Computed values

| Compound | Symmetry | Functional | Volume [Å³ per atom] | expt. |
|---|---|---|---|---|
| ordered Ta0.625Nb0.375 | P4/mmm, no. 123 | SOGGA | 17.5 | - |
| Sn2CoCu4Ag | Pmm2, no. 25 | DFT (PBEsol) | 14.3 | - |
| In3AgNiRh | Amm2, no. 38 | MACE-MPA-0 (machine-learned potential) | 17.6 | - |
| Heusler TiFe2Sn | Fm-3m | SG4 | 13.3 | volume 14.01 Å³/atom (diffraction) |